Calculated properties

We ran r²SCAN on orthorhombic SiS$_2$ and found that its volume is 26.6 Å³/atom. Experiment gives it a volume of 24.96 Å³/atom (diffraction).

We ran r²SCAN on Li$_2$Cd$_3$O$_4$ (lithium cadmium oxide) (C2/m) and found that its volume is 12.4 Å³/atom.

We ran r²SCAN on Ta$_3$NiB$_3$ (tantalum nickel boride) (Cmcm) and found that its formation energy is -0.77 eV/atom.

When BaSiTeO6 (P312) is calculated with r2SCAN+rVV10, the density is 5.20 g/cm³, the energy above competing phases is 4 meV/atom and the cohesive energy is 5.31 eV/atom.

When Hg$_2$ZnTe$_3$ (mercury zinc telluride) (Cc) is calculated with r2SCAN+rVV10, the bulk modulus is 46 GPa.

We ran r²SCAN on Rb$_2$AlH$_5$ (rubidium aluminum hydride) (P4/mmm) and found that its bulk modulus is 21 GPa.

When Zr4BN3 (Pm-3m) is calculated with r²SCAN, the shear modulus is 159 GPa and the Young's modulus is 390 GPa.

We ran r²SCAN on LuIrPtSi$_2$ (lutetium iridium platinum silicide) (P4/nmm) and found that its bulk modulus is 190 GPa.

We ran r²SCAN on TiMoGe (titanium molybdenum germanide) (Pnma) and found that its density is 7.60 g/cm³, its energy above competing phases is -5 meV/atom, its cohesive energy is 5.24 eV/atom and its states at Fermi level is 0.45 per eV per atom.

When LiV$_3$O$_6$ (lithium vanadium oxide) (P1) is calculated with r2SCAN+U+rVV10, the shear modulus is 87 GPa and the Young's modulus is 223 GPa.

We ran diffusion Monte Carlo on cohesion (with LDA's fixed nodes, against r2SCAN+rVV10) on Sr$_2$P$_2$S$_6$ (P2$_1$/c) and found that its correction by diffusion Monte Carlo to the cohesive energy is -0.17 eV per atom.

When PaC (protactinium carbide) (Fm-3m) is calculated with r²SCAN, the net magnetic moment is 0.00 μB/atom.

When TmCoI (thulium cobalt iodide) (P-3m1) is calculated with r2SCAN+rVV10 (remark: 4f levels left out), the calculated band gap of a free layer is 0.00 eV.

We ran r²SCAN on Ag$_2$Ga$_2$Se$_3$S (C2) and found that its density is 5.43 g/cm³, its energy above competing phases is 2 meV/atom and its cohesive energy is 3.30 eV/atom.

We ran HSE on MnBO$_3$ (C2/c) and found that its formation energy is -2.20 eV/atom.

We ran r²SCAN on Al$_2$SnO$_4$ (aluminum tin oxide) (Ama2) and found that its shear modulus is 35 GPa and its Young's modulus is 90 GPa.

We ran r2SCAN+U on murdochite-type Ni$_6$MnO$_8$ and found that its formation energy is -1.37 eV/atom.

When Mg$_2$ZnS$_3$ (magnesium zinc sulfide) (Cc) is calculated with HSE, the calculated band gap is 4.10 eV.

We ran r²SCAN on TiCuSn (P63mc) and found that its density is 7.59 g/cm³, its energy above competing phases is 8 meV/atom, its cohesive energy is 4.18 eV/atom and its states at Fermi level is 0.39 per eV per atom.

We ran r²SCAN on the (2 1 3) surface plane of Fe$_2$Co intermetallic (I4/mmm) and found that its surface energy is 2.90 J/m2.

When Mg3Al2Se6 (R3) is calculated with r²SCAN, the density is 3.42 g/cm³, the energy above competing phases is 39 meV/atom and the cohesive energy is 3.74 eV/atom.

When Ba3Mn2O8 (R-3m) is calculated with r2SCAN+U, the bulk modulus is 79 GPa.

We ran HSE on Mg$_2$Ge$_3$O$_8$ (C2/m) and found that its calculated band gap is 5.32 eV.

We ran r²SCAN on Ti$_2$N (titanium nitride) (P4/nmm) and found that its volume is 12.2 Å³/atom. When Ti2N (I41/amd) is measured, the volume is 12.58 Å³/atom (diffraction).

When the (0 3 1) surface plane of Y$_3$Ir intermetallic (Pnma) is calculated with r²SCAN, the surface energy is 1.03 J/m2.

We ran HSE on DyPdIn intermetallic (P-62m) (remark: 4f levels left out) and found that its calculated band gap is 0.00 eV.

When Hg$_4$SeS$_3$ (Pmn2$_1$) is calculated with r2SCAN+rVV10, the bulk modulus is 56 GPa.

We ran r2SCAN+rVV10 on In$_2$Te$_2$S (Imm2) and found that its net magnetic moment is 0.00 μB/atom.

We ran r²SCAN on Ni (Fm-3m) and found that its bulk modulus is 220 GPa. Experimentally, it has a bulk modulus of 186 GPa (300 K).

We ran r²SCAN on NbZn$_6$ intermetallic (Fm-3m) and found that its formation energy is 0.01 eV/atom.

We ran r²SCAN on the (1 0 0) surface plane of Li$_3$CaGa$_2$ intermetallic (C2/m) and found that its surface energy is 0.51 J/m2.

We ran HSE on Ag$_2$ZnSiTe$_4$ (I-42m) and found that its calculated band gap is 0.93 eV.